Na2ZrO3 (space group No. 12) by r²SCAN+rVV10 -> volume per atom 12.3 Å³ per atom
W4Fe3Co2Si3 (space group No. 38) by r2SCAN -> volume per atom 12.2 Å³ per atom
Ag2PdO2 (space group No. 71) by r²SCAN+rVV10 -> volume per atom 13.3 Å³ per atom [observed: volume 13.56 Å³/atom (diffraction)]
Y2Ni2Al (space group No. 71) by r²SCAN+rVV10 -> volume per atom 18.5 Å³ per atom